First-principles data

InBP2, film with its surfaces parallel to the (11-20) planes, about 7 Å thick (on the ordered crystal's own axes), with As for the outermost P
functional: DFT-PBE
electron affinity (EA): 4.3 eV

CaO (1 1 0) surface, 13.7 Å film
functional: WC
remark: doubtful: it includes the strain energy of another functional's geometry
surface energy γ: 1.6 J/m²
experiment: CaO (Fm-3m): mean surface energy = 1.31 J/m² (298 K, surface enthalpy)

GeSi2N4 (P21/m)
functional: DFT (LDA)
volume per atom: 11 Å^3/atom

SnSTe (#156)
functional: DFT (LDA)
density of states within about 0.4 eV of the Fermi energy: 0.355 states/eV per atom

InGa2AlO6 (#8)
functional: DFT (LDA)
remark: doubtful: it includes the strain energy of another functional's geometry
mixing enthalpy with respect to Cm Ga3AlO6 and Cm In3AlO6: -6.383 meV per atom

RbBa2PCl2 (P-6m2), (11-20) surface, 4.5 Å film
functional: DFT-PBEsol
surface energy γ: 0.4 J/m²

2H graphite (C), 2D slab, 4 layers
functional: optB88-vdW
remark: doubtful: so small a gap may close between the k-points
computed E_gap: 0.0 eV
experiment: C (P63/mmc): band gap = 0.0 eV (film, 1 layer, electrical transport in field-effect transistors)

NbTi3O8 (#10), neutral vacancy on the oxygen sublattice (site 3 of 4), 24-atom cell
functional: DFT-PBEsol
remark: doubtful
density of states within about 0.4 eV of the Fermi energy: 0.264 states/eV per atom